Computed values

crystal; symmetry; measured; method; remark; energy of formation [eV per atom]
Y2AuCuGe2; P3m1; -; PBEsol; -; -0.8
LaNi2PO; Cmcm; -; optPBE-vdW; -; -1.6
Ti4MoCu3; P4mm; -; rMS-RPBEl; -; 0.0
Ta5Hg; P4/mmm; -; TPSS; -; 0.2
Rh2AgCu3; P4/mmm; -; AM05; -; 0.1
MgZn3SeS2Te; Amm2; -; PBEsol; -; -0.8
Ge3SiO8; R-3; -; LAK; doubtful: it includes the strain energy of another functional's geometry; -1.9
NbMoPt6Zn4; I4/mmm; -; PET-MAD-S 1.6 (machine-learned potential); -; -0.6
VH4O2BrCl; Cm; -; HSE06; not the ground state; -1.3
SnPbGe2Si8; P1; -; LAK; doubtful: it includes the strain energy of another functional's geometry; 0.1
LiRb2N; P-4m2; -; LDA; -; 0.4
Al5P2AsSb2; R3m; -; HSE06; -; -0.5
InAl3Sb4; P3m1; -; r2SCAN; -; -0.2
Sr2LaTaO6; C2/m; -; MACE-MPA-0 (machine-learned potential); -; -3.3
HfZr3C; Pm-3m; -; LDA; -; -0.3
L12 AuCu3; Pm-3m; formation enthalpy = -29 kJ/mol, or -0.074 eV/atom (320 K); HSE06; -; -0.1